Compound  Symmetry  System  Functional  Remark  Result  experimental value
AuZn4Ga  P4/mmm  Si substituting for Ga, 1 in 4  DFT (r2SCAN)  -  density of states within about 0.4 eV of the Fermi energy 0.240 states/eV per atom  -
N8NbTi7  R-3m, #166  Bi_Ti defect (site 1 of 4), x_Bi = 3.57%  SOGGA  -  density of states within about 0.4 eV of the Fermi energy 0.420 states/eV per atom  -
Li2CdSb  -  (110) film, about 7 Å thick, with Tl for the outermost Cd  DFT (r2SCAN)  -  density of states within about 0.2 eV of the Fermi energy 0.104 states/eV per atom  -
CHgN2  P21/c, #14  -  r2SCANh  -  theoretical widest DOS gap near the Fermi level EF 2.711 eV; theoretical ε(lowest unoccupied) − ε(highest occupied) 2.711 eV  -
BrCuSe2  P21/c, #14  Te_Se defect (site 1 of 2), 1/16 substitution  r2SCAN+D3(BJ)  -  length of lattice vector a 7.883 Å; b lattice parameter 4.828 Å; lattice constant c 11.88 Å; doped-site bond distance d_avg, averaged over the 3 nearest neighbours 2.564 Å; relative change in volume per atom 0.868 %  -
IrMnTiZn (1 1 0)  F-43m, #216  slab thickness = 4.2 Å  DFT-PBEsol  doubtful  density of states within about 0.2 eV of the Fermi energy 0.779 states/eV per atom; spin polarization ratio near the Fermi energy -38.67 %; largest single-site spin moment (m_max) 3.061 μB  -
Ce2Co5Fe12  R-3m, #166  neutral V_Co defect (13-fold site), supercell size: 38 atoms, reference: pure elements  DFT (r2SCAN)  doubtful  formation energy 2.04 eV  -
Ca4NBiSe  Cmcm  -  r2SCAN+SOC  -  theoretical widest DOS gap near the Fermi level EF 0.803 eV; theoretical ε(lowest unoccupied) − ε(highest occupied) 0.803 eV  -
AgAu2  I4/mmm, #139  neutral V_Ag defect, 27-atom simulation cell, Ag-rich chemical potentials  hybrid DFT (HSE06)  doubtful: it includes the strain energy of another functional's geometry  formation energy 0.73 eV  -
SrMoWS6  C2  -  DFT-PBEsol  -  mean atomic volume 22.9 Å3/atom  -
NbSnTa (1 1 0)  I4mm, #107  slab thickness = 12.4 Å  DFT-PBEsol  -  density of states within about 0.2 eV of the Fermi energy 1.080 states/eV per atom  -
GeSSnTe  Pm, #6  atomically thin sheet, 2-layer slab  hybrid DFT (HSE06)  -  electron effective mass m* 0.19 m₀  -
ClCsF2  C2/m, #12  -  DFT (r2SCAN)  -  mean atomic volume 28.5 Å3/atom  -
ordered Na0.5Li0.5N3  P2/m, #10  -  PET-MAD-S 1.6 (machine-learned potential)  -  mean atomic volume 12.4 Å3/atom  -
ordered CaS0.8Se0.2 (0 1 0)  C2/m, #12  slab thickness = 4.0 Å  HSE12s  -  theoretical min. direct gap 3.558 eV  -
PtTe5  Cmmm  (100) surface, 8.2 Å film  PET-MAD-S 1.6 (machine-learned potential)  -  surface energy 0.60 J/m²  -
HfZr2  P6/mmm  -  DFT (LDA)  -  density of states within about 0.2 eV of the Fermi energy 0.827 states/eV per atom; mean Fermi velocity ⟨vF⟩ 3.561 10⁵ m/s  -
BaCuGeSr (11-20)  R3m, #160  slab thickness = 8.6 Å  DFT (LDA)  doubtful: it includes the strain energy of another functional's geometry  surface energy 0.65 J/m²  -
CaI3Tl  P21/m, #11  atomically thin sheet, 3-layer slab  HISS+SOC  -  electron affinity (EA) 2.68 eV  -
GaO3Si (10-10)  P-31m, #162  slab thickness = 8.1 Å  DFT (r2SCAN)  -  surface energy 1.35 J/m²  -
AsCu3Se4  Pmn21, #31  -  DFT-PBEsol  -  ΔEf -0.12 eV atom⁻¹  AsCu3Se4 (I-42m): formation enthalpy = -150 kJ/mol (at 298 K, by electromotive force measurements)
As2Ca2Pt  C2/m, #12  -  r2SCAN-L  -  density of states within about 0.2 eV of the Fermi energy 0.302 states/eV per atom  -
elpasolite F6InNaRb2  -  neutral Rb_i defect, periodic cell with 30 atoms  hybrid DFT (HSE06)  doubtful: a missing or small moment may come from starting with too little spin, or none  theoretical widest DOS gap near the Fermi level EF 5.860 eV; theoretical ε(lowest unoccupied) − ε(highest occupied) 0.000 eV  -
B2C8CuN8  -  P_N defect (site 1 of 3) in a sheet, 1/8 substitution  hybrid DFT (HSE06)  doubtful  ionization potential 7.62 eV  -